DFT results

orthorhombic PtCo2PdNi4 (Pmmm, No. 47), -0.5% [100] uniaxial strain / PET-OMat-S (machine-learned potential) / volume 12.1 Å³ per atom
monoclinic ordered InAs0.25Sb0.75 (Pc, No. 7) / r2SCAN / volume 33.5 Å³ per atom
HfCo4Ge6 (I-42m) / PET-OMat-S (machine-learned potential) / volume 15.0 Å³ per atom
C6H6S6 (P21/c), at 4.5 GPa / MACE-MPA-0+D3(BJ) (machine-learned potential) / volume 11.7 Å³ per atom; vs measured: C6H6S6 (P21/c) at ambient pressure: volume 13.81 Å³/atom (293 K, diffraction)